- thortveitite (scandium pyrosilicate) [No. 12]: PBEsol atomic volume 11.5 Å³/atom [expt.: volume 11.47 Å³/atom (diffraction)]
- eitelite Na₂MgC₂O₆: r2SCAN (remark: doubtful) directionally averaged hole effective mass (harmonic mean) 6.494 m_0
- Mn₃Sn₂ [No. 62], under biaxial strain of -1.5% in the (001) plane: HSE12 average DOS within approximately ±0.4 eV of the Fermi level 0.285 states/eV per atom, DOS spin polarization near EF -2.85 %, largest atomic spin magnetic moment 4.425 μ_B [expt.: unstrained Mn3Sn2 (Pnma): ordered moment 3 μB (powder, for Mn, neutron diffraction at low temperature)]
- HfZr₃P₄ [No. 164], +2.25% [112̄0]/[11̄00] shear strain: r2SCAN average nearest-neighbour interatomic distance 2.603 Å, shortest P–neighbor distance in the first coordination shell 2.562 Å, longest P–neighbour distance in the first coordination sphere 2.739 Å
- MnFe₂Al₃ [No. 65], P = 4 GPa: PBEsol magnetization M 0.52 μB per atom
- LaOsAl₄ [No. 51], under biaxial strain of +2.4% in the (010) plane: BEEF-vdW atomic volume 20.1 Å³/atom
- Cs3H2F [Cmcm]: LDA median photon energy hν for optical transitions 7.468 eV
- Al₇AsSb₆ [No. 119]: PBEsol+SOC calculated electronic band gap 0.69 eV
- MgMn₂O₃ [No. 12]: r2SCAN magnetization M 1.67 μB per atom
- carborundum [No. 156], under uniaxial strain of +2% in the [11̄00] direction: PBEsol strong optical absorption onset E_onset at 10 μm⁻¹ 4.477 eV, reflectance at 589 nm 23.14 %, real part of the complex refractive index at 589 nm 2.854, extinction coefficient at 589 nm 0.000, real part of the complex refractive index at 193 nm 4.067, extinction coefficient at 193 nm 2.310 [expt.: unstrained SiC (phase not stated): refractive index 2.65 (powder)]
- ThRhP [F-43m]: r2SCAN density ρ 9.263 g cm⁻³, average nearest-neighbour interatomic distance 2.772 Å, unit cell dimension a 6.402 Å, mean distance between the phosphorus site and the 4 closest atoms 2.772 Å
- silver thioaluminate [No. 166]: WC (remark: doubtful) average electron effective mass 0.24 m_0
- Ga₄Te₂SeS [No. 6], under uniaxial strain of -1% in the [010] direction: rev-vdW-DF2 atomic volume 27.1 Å³/atom
- Cr₃Ru [No. 63]: MS1 (remark: doubtful: it includes the strain energy of another functional's geometry) formation energy from the elements 0.16 eV per atom
- Ba₂LaTaO₆ [No. 148]: r2SCANh (remark: doubtful: the cell's symmetry or starting geometry may have kept it from a lower structure) calculated min. direct gap 5.111 eV
- TiZnAl [No. 194]: LDA average DOS within approximately ±0.2 eV of the Fermi level 0.401 states/eV per atom
- Y₄Au₂InGa [No. 166]: MS0 average DOS within approximately ±0.2 eV of the Fermi level 0.521 states/eV per atom
- Fe₃Ni [No. 65]: HSE06 average DOS within approximately ±0.2 eV of the Fermi level 0.450 states/eV per atom, DOS spin polarization near EF -56.44 %, largest atomic spin magnetic moment 3.009 μ_B
- Fe7Al [Fm-3m]: SevenNet-0 (machine-learned potential) frequency of the lowest Γ-point optical mode (negative values denote imaginary frequencies) 17.17 cm-1
- Y2FeMoCSi2 [Cm]: PET-OMat-S (machine-learned potential) formation energy from the elements -0.62 eV per atom
- Ga2Si4O11 [P-1]: r2SCAN+D3(BJ) calculated electronic band gap 4.29 eV
- Co₅WSi₄ [No. 123]: r2SCAN formation energy from the elements -0.31 eV per atom
- PtAg₃Cu₄ [No. 25], ε_biax = +1.5% in the (100) plane, all other strains zero: EAM (force field) ΔE vs. the undeformed cell 4.912 meV/atom, ⟨σ∥⟩ (tension positive) 3.533 GPa
- tungsten monophosphide [No. 109]: r2SCAN calculated electronic band gap 0.00 eV [expt.: WP (B31, Pnma): band gap 0 eV (a metal, no gap)]
- Ta₄V₆GaSi [No. 164]: r2SCAN density ρ 10.57 g cm⁻³, average nearest-neighbour interatomic distance 2.583 Å, unit cell dimension a 4.917 Å, c 8.459 Å, mean distance between the gallium site and the 12 closest atoms 2.741 Å
- beta-oxygen [No. 166], P = 1 GPa: r2SCAN+D3(BJ)+SOC calculated electronic band gap 2.15 eV
- Li₄FeAs₂ [No. 71]: SOGGA magnetization M 0.40 μB per atom
- RhCo₆Pt [No. 123], under biaxial strain of -3% in the (100) plane: PBEsol+DMFT largest long-lived d-shell local moment in the paramagnetic state 0.793 μ_B, maximum instantaneous local moment of a d shell 1.646 μ_B, quasiparticle mass enhancement 2.156
- Sr₂Pt₃AuGa₄ [No. 115], under biaxial strain of +2% in the (001) plane: optB86b-vdW average DOS within approximately ±0.2 eV of the Fermi level 0.483 states/eV per atom
- Si₄Ge₃Sn [No. 35]: r2SCAN atomic volume 22.7 Å³/atom
- MgV₂O₅ [No. 63], +3.38% [001]/[100] shear strain: PBEsol+SOC magnetization M 0.25 μB per atom
- SnPtS4 [P-4m2], +2% uniaxial strain along [001]: MACE-MPA-0 (machine-learned potential) atomic volume 22.6 Å³/atom